Simulation summary

In experiments on CuFeS2 (chalcopyrite, I-42d), the density is 4.0878 g/cm³ (X-ray density). According to r2SCAN, CuFeS2 (P21/c) has a ρ of 4.13 g/cm3, an energy above the lowest-energy combination of other phases of 30 meV/atom and a cohesion energy of 4.13 eV/atom. In the lab, ClCu (nantokite, F-43m) shows a formation enthalpy of -137.2 kJ/mol (298 K). According to r2SCAN, cubic ClCu (#216) (ISPIN = 1) has a formation enthalpy of -0.3 eV/atom. At the r²SCANh level, RbMg8Se8Br (Amm2) shows a mean atomic volume of 28 Å^3/atom. At the r2SCAN level, cubic Co2FeTi (#221) shows a maximum atomic magnetic moment μ_max of 3.16 Bohr magnetons, a magnetization of 1.35 T, an unsigned degree of spin polarisation at E_F of 33 % and a lowest energy among non-FM spin configurations, referenced to FM of 184 meV per magnetic atom. At the r2SCAN level, CaS2O6 (R-3) shows a formation enthalpy of -1.9 eV/atom. At the HSE06 level, Rb2Li2SnO4 (C2/m) shows a calculated smallest valence-to-conduction band separation at the same k-point of 4.61 eV and a ρ of 4.98 g/cm3. According to r2SCAN, Hf2ZrN (P63/mmc) has a magnetic moment per atom of 0.0 Bohr magnetons per atom. At the r²SCAN+rVV10 level, 2H-LiNbSe2 (P63/mmc) shows a formation enthalpy of -1.2 eV/atom. At the PBE level, tetragonal Ga7ZnZr2 (#99) (ISPIN = 1) shows a formation enthalpy of -0.4 eV/atom. At the r²SCAN+rVV10 level, triclinic C7K2N10 (#1) shows a mean atomic volume of 12 Å^3/atom. At the r2SCAN level, rhombohedral Bi2Cl2O9Ra5 (#166) shows a magnetic moment per atom of 0.0 Bohr magnetons per atom. At the r2SCAN level, monoclinic Ag3Mn2O8 (#12) shows a formation enthalpy of -0.9 eV/atom. At the HSE06 level, orthorhombic Cu2RbSe4Ta (#40) shows a calculated smallest valence-to-conduction band separation at the same k-point of 2.59 eV. At the PBE level, orthorhombic AuCs5Te2 (#63) shows a formation enthalpy of -0.8 eV/atom. At the r²SCAN+rVV10 level, tetragonal CdKP (#129) shows a mean atomic volume of 25 Å^3/atom. At the r2SCAN level, trigonal CuS2V (#157) shows a formation enthalpy of -0.8 eV/atom. At the r²SCAN+rVV10 level, tetragonal Pt2Sb2Sr (#129) shows a mean atomic volume of 23 Å^3/atom. At the PBE level, tetragonal Ba2OTe (#129) shows a formation enthalpy of -2.2 eV/atom. When MnNaO2 (C2/m) is measured, the volume is 10.70 Å³/atom (diffraction). At the r²SCAN+rVV10 level, orthorhombic MnNaO2 (#63) shows a mean atomic volume of 13 Å^3/atom. At the PBE level, triclinic GdO6Y3 (#2) shows a maximum atomic magnetic moment μ_max of 6.78 Bohr magnetons, a magnetization of 0.00 T and a lowest energy among non-FM spin configurations, referenced to FM of -4 meV per magnetic atom. According to PBE, orthorhombic CsTaTe3 (#33) has a formation enthalpy of -0.6 eV/atom. According to r2SCAN, monoclinic NaO2Y (#15) has a r2SCAN electronic dielectric constant of 3.43. According to r2SCAN, orthorhombic GaNaO6Pd2 (#63) has a calculated band gap of 2.0 eV. According to HSE06, rhombohedral CoLa2NiO6 (#148) has a mean atomic volume of 11 Å^3/atom.